First-principles data

formula, symmetry, theory, V/N [A^3/atom], experimental value
monoclinic Al2 N6 Sc3 Y1, C2, PET-OMat-S+D3(BJ) (machine-learned potential), 11.0, -
trigonal As1 Ga1 In1 N1, P3m1, GGA-PBEsol, 18.8, -
rocksalt InP, Fm-3m, GGA-PBEsol, 20.3, InP (F-43m): volume 25.03 Å³/atom (diffraction)
CeFeSi, P4/nmm, GGA-PBEsol, 17.6, -
orthorhombic Br4 Hf2 N4 Ti1 Zr1, Fmm2, PBE+D3(BJ), 20.4, -
rocksalt PbTe, -, GGA-PBEsol, 33.2, "volume 33.36 Å³/atom (120 K, diffraction)"
Zn2SnSiO6, R-3, rigid-ion Morse (force field), 10.3, -
trigonal S1 Se1 Sn1, P3m1, PET-OMAD-S+D3(BJ) (machine-learned potential), 22.5, -